DFT results

We ran DFT-r2SCAN on tetragonal W₂CoPtNi₂ intermetallic (P4mm) and found that its a is 2.656 Å, its unit-cell parameter c is 11.19 Å, its density ρ is 15.55 g cm⁻³ and its average nearest-neighbour interatomic distance is 2.632 Å.

We ran HSE06+D3 on tetragonal O (oxygen) (P4₂/mnm) (pressurized to 4.5 GPa) (remark: doubtful: two programs disagree under rVV10) and found that its a is 4.095 Å, its average nearest-neighbour interatomic distance is 1.206 Å, its min. O–1NN distance is 1.206 Å, its longest center-to-vertex distance in the O coordination polyhedron is 1.206 Å and its (V − V0)/V0 is -30.26 %.

We ran DFT-PBEsol on rhombohedral FeCo₄Ga₃ intermetallic (R3̄m) (under biaxial strain of -3% in the (0001) plane) and found that its a is 3.873 Å, its unit-cell parameter c is 20.16 Å, its density ρ is 9.527 g cm⁻³, its average nearest-neighbour interatomic distance is 2.385 Å, its min. Fe–1NN distance is 2.379 Å and its longest center-to-vertex distance in the Fe coordination polyhedron is 2.505 Å.

We ran r²SCAN+D3(BJ) on monoclinic CuGaTe₂ (copper gallium ditelluride) (Pm) (under biaxial strain of -0.8% in the (001) plane) and found that its a is 4.116 Å, its cell parameter along the b axis is 4.087 Å, its unit-cell parameter c is 6.133 Å, its density ρ is 6.256 g cm⁻³, its average nearest-neighbour interatomic distance is 2.629 Å and its min. Ga–1NN distance is 2.622 Å. Measurements on unstrained CuGaTe2 (chalcopyrite, I-42d) find a density of 5.99 g/cm³.

We ran DFT-r2SCAN on VW3 (Immm) (-2.4% biaxial strain in the (010) plane) and found that its a is 3.055 Å, its cell parameter along the b axis is 4.528 Å, its unit-cell parameter c is 8.608 Å, its density ρ is 16.80 g cm⁻³, its average nearest-neighbour interatomic distance is 2.630 Å and its min. V–1NN distance is 2.622 Å.

We ran DFT-HSE06 on wurtzite cadmium(II) selenide and found that its a is 4.348 Å, its unit-cell parameter c is 7.088 Å, its density ρ is 5.478 g cm⁻³, its average nearest-neighbour interatomic distance is 2.659 Å, its min. Cd–1NN distance is 2.659 Å and its longest center-to-vertex distance in the Cd coordination polyhedron is 2.665 Å. As measured, it has a = 4.3, c = 7.01 Å (wurtzite, 300 K) and a density of 5.655 g/cm³ (hexagonal, single crystal, 298 K).

When C7H3ClN2O2 (P-1) (-1.6% uniaxial strain along [010]) is calculated with HSE06+D3, the a is 7.265 Å, the cell parameter along the b axis is 7.569 Å, the unit-cell parameter c is 7.709 Å, the density ρ is 1.608 g cm⁻³, the average nearest-neighbour interatomic distance is 1.221 Å and the min. O–1NN distance is 1.220 Å. When C7H3ClN2O2 (P-1) is measured, a = 7.226, b = 7.761, c = 7.797 Å (single crystal, 294 K, single-crystal X-ray diffraction, on the paper's own axes).

We ran DFT-r2SCAN on monoclinic ordered Sr₂Mg₀.₅Zn₀.₅Sb₂ (Cm) (under biaxial strain of -0.75% in the (001) plane) and found that its a is 17.60 Å, its cell parameter along the b axis is 4.684 Å, its unit-cell parameter c is 8.051 Å, its density ρ is 4.640 g cm⁻³, its average nearest-neighbour interatomic distance is 3.010 Å and its min. Sb–1NN distance is 2.766 Å.

We ran DFT-r2SCAN on tetragonal lithium yttrium lutetium sulfide (Li₂YLuS₄) (I4̄m2) and found that its a is 5.375 Å, its unit-cell parameter c is 11.06 Å, its density ρ is 4.219 g cm⁻³ and its average nearest-neighbour interatomic distance is 2.680 Å.

We ran DFT-r2SCAN on Ti2V2C3 (R3m) (-2% biaxial strain in the (0001) plane) and found that its a is 2.950 Å, its unit-cell parameter c is 28.81 Å, its density ρ is 5.363 g cm⁻³, its average nearest-neighbour interatomic distance is 2.039 Å, its min. Ti–1NN distance is 2.060 Å and its longest center-to-vertex distance in the Ti coordination polyhedron is 2.220 Å.

We ran DFT-PBEsol on orthorhombic ZrMnPt₂ intermetallic (Pmmm) (under biaxial strain of +1% in the (001) plane) (remark: not the ground state) and found that its a is 3.882 Å, its cell parameter along the b axis is 4.003 Å, its unit-cell parameter c is 4.012 Å, its density ρ is 14.28 g cm⁻³, its average nearest-neighbour interatomic distance is 2.788 Å and its min. Zr–1NN distance is 2.788 Å.

We ran DFT-r2SCAN on La3AsOS2 (C2/m) and found that its a is 20.29 Å, its cell parameter along the b axis is 4.215 Å, its unit-cell parameter c is 8.484 Å, its density ρ is 5.369 g cm⁻³, its average nearest-neighbour interatomic distance is 2.695 Å and its angle between the a and c axes of the conventional cell is 102.8 degrees.

We ran DFT-r2SCAN on tetragonal ordered Ga₀.₂Al₀.₈As₀.₈Sb₀.₂ (I4̄m2) and found that its a is 4.087 Å, its unit-cell parameter c is 28.87 Å, its density ρ is 4.127 g cm⁻³ and its average nearest-neighbour interatomic distance is 2.487 Å.

When CoPd5 (Cmmm) (at 2.5 GPa) is calculated with DFT-r2SCAN, the a is 3.834 Å, the cell parameter along the b axis is 11.58 Å, the unit-cell parameter c is 3.862 Å, the density ρ is 11.45 g cm⁻³, the average nearest-neighbour interatomic distance is 2.688 Å and the min. Co–1NN distance is 2.681 Å.

We ran r²SCAN+D3(BJ) on trigonal Sc₃TeS₂ (P3̄m1) and found that its a is 3.759 Å, its unit-cell parameter c is 21.89 Å, its density ρ is 4.049 g cm⁻³, its average nearest-neighbour interatomic distance is 2.671 Å, its min. Te–1NN distance is 2.873 Å and its longest center-to-vertex distance in the Te coordination polyhedron is 2.941 Å.

We ran HSE06+D3 on n-decane (C₁₀H₂₂) (pressurized to 1.5 GPa) and found that its a is 3.887 Å, its cell parameter along the b axis is 4.359 Å, its unit-cell parameter c is 13.14 Å, its density ρ is 1.102 g cm⁻³, its average nearest-neighbour interatomic distance is 1.093 Å and its min. H–1NN distance is 1.089 Å. In experiments on C10H22 (P-1), a = 4.174, b = 4.724, c = 13.507 Å (150 K, on the paper's own axes).

When tetragonal lithium zinc aluminum selenide (LiZn₂AlSe₄) (I4̄) is calculated with DFT-HSE06, the a is 5.666 Å, the unit-cell parameter c is 11.45 Å, the density ρ is 4.343 g cm⁻³ and the average nearest-neighbour interatomic distance is 2.433 Å.

We ran DFT-r2SCAN on tetragonal Sr₆AgIn intermetallic (I4/mmm) (+1.5% [110] uniaxial strain) and found that its a is 5.836 Å, its unit-cell parameter c is 20.64 Å, its density ρ is 3.536 g cm⁻³, its average nearest-neighbour interatomic distance is 3.620 Å, its min. Ag–1NN distance is 3.464 Å and its longest center-to-vertex distance in the Ag coordination polyhedron is 3.464 Å.

When orthorhombic RuNi₃Ge₂Si₂ (Amm2) (-1% [010] uniaxial strain) is calculated with DFT-r2SCAN, the a is 3.099 Å, the cell parameter along the b axis is 6.664 Å, the unit-cell parameter c is 9.735 Å, the density ρ is 7.907 g cm⁻³, the average nearest-neighbour interatomic distance is 2.364 Å and the min. Ge–1NN distance is 2.377 Å.

When monoclinic Pt₄Ni₅ intermetallic (C2/m) (spin polarisation off) is calculated with DFT-PBEsol, the a is 8.268 Å, the cell parameter along the b axis is 3.662 Å, the unit-cell parameter c is 7.857 Å, the density ρ is 15.80 g cm⁻³ and the average nearest-neighbour interatomic distance is 2.568 Å.

We ran DFT-r2SCAN on tetragonal CsRbIrCl₄Br₂ (I4̄m2) (under biaxial strain of +2.4% in the (001) plane) and found that its a is 7.622 Å, its unit-cell parameter c is 9.525 Å, its density ρ is 4.275 g cm⁻³, its average nearest-neighbour interatomic distance is 2.655 Å, its min. Br–1NN distance is 2.465 Å and its longest center-to-vertex distance in the Br coordination polyhedron is 2.465 Å.

We ran DFT-PBEsol on CaLaCo4Ge4 (P4/mmm) and found that its a is 3.957 Å, its unit-cell parameter c is 10.28 Å, its density ρ is 7.274 g cm⁻³ and its average nearest-neighbour interatomic distance is 2.473 Å.

When Ca3NbN3 (Cmcm) is calculated with DFT-PBEsol, the a is 8.704 Å, the cell parameter along the b axis is 10.53 Å, the unit-cell parameter c is 5.102 Å, the density ρ is 3.623 g cm⁻³ and the average nearest-neighbour interatomic distance is 2.149 Å.

When orthorhombic B₂NP (Pmn2₁) is calculated with DFT-r2SCAN, the a is 2.881 Å, the cell parameter along the b axis is 5.064 Å, the unit-cell parameter c is 4.744 Å, the density ρ is 3.196 g cm⁻³ and the average nearest-neighbour interatomic distance is 1.682 Å.

When rhombohedral titanium vanadium nickel silicide (TiV₂NiSi₂) (R3̄m) is calculated with DFT-r2SCAN, the a is 3.725 Å, the unit-cell parameter c is 23.25 Å, the density ρ is 4.718 g cm⁻³, the average nearest-neighbour interatomic distance is 2.411 Å, the min. Ti–1NN distance is 2.633 Å and the longest center-to-vertex distance in the Ti coordination polyhedron is 2.853 Å.

We ran DFT-PBEsol on Co2B (I4/mcm) (+2.4% biaxial strain in the (001) plane) and found that its a is 5.019 Å, its unit-cell parameter c is 4.068 Å, its density ρ is 8.340 g cm⁻³, its average nearest-neighbour interatomic distance is 2.101 Å, its min. B–1NN distance is 2.034 Å and its longest center-to-vertex distance in the B coordination polyhedron is 2.135 Å. As measured, unstrained Co2B (C16 type, I4/mcm) has a = 5.016, c = 4.221 Å. As measured, unstrained Co2B (tetragonal, I4/mcm) has a density of 8.05 g/cm³.

We ran DFT-r2SCAN on Mo2Cr3C2 (C2/m) (+1.2% uniaxial strain along [100]) and found that its a is 8.561 Å, its cell parameter along the b axis is 2.855 Å, its unit-cell parameter c is 6.602 Å, its density ρ is 8.422 g cm⁻³, its average nearest-neighbour interatomic distance is 2.095 Å and its min. Cr–1NN distance is 2.016 Å.

We ran HSE06+D3 on monoclinic zirconium titanium platinum sulfide (Zr₂TiPtS₈) (P2/m) and found that its a is 6.144 Å, its cell parameter along the b axis is 3.561 Å, its unit-cell parameter c is 11.63 Å, its density ρ is 4.450 g cm⁻³, its average nearest-neighbour interatomic distance is 2.470 Å and its angle between the a and c axes of the conventional cell is 90.25 degrees.

When orthorhombic tin nickel fluoride (Sn₂NiF₆) (Cmce) is calculated with PBE+U, the a is 16.93 Å, the cell parameter along the b axis is 5.750 Å and the unit-cell parameter c is 5.741 Å.

We ran DFT-r2SCAN on rhombohedral Au₄AgCuAl₂ intermetallic (R3̄m) and found that its a is 4.469 Å, its unit-cell parameter c is 22.08 Å, its density ρ is 13.21 g cm⁻³, its average nearest-neighbour interatomic distance is 2.664 Å, its min. Cu–1NN distance is 2.618 Å and its longest center-to-vertex distance in the Cu coordination polyhedron is 2.705 Å.

We ran DFT-PBEsol on A15 Mo₃Ge and found that its a is 4.906 Å, its density ρ is 10.14 g cm⁻³ and its average nearest-neighbour interatomic distance is 2.525 Å. Experimentally, it has a = 4.932 Å (β-W type) and a density of 9.7 g/cm³ (cubic).

When BaCa3O4 (Cmmm) (at 6 GPa) is calculated with DFT-HSE06, the a is 6.993 Å, the cell parameter along the b axis is 9.848 Å, the unit-cell parameter c is 3.463 Å, the density ρ is 4.479 g cm⁻³, the average nearest-neighbour interatomic distance is 2.410 Å and the min. O–1NN distance is 2.354 Å.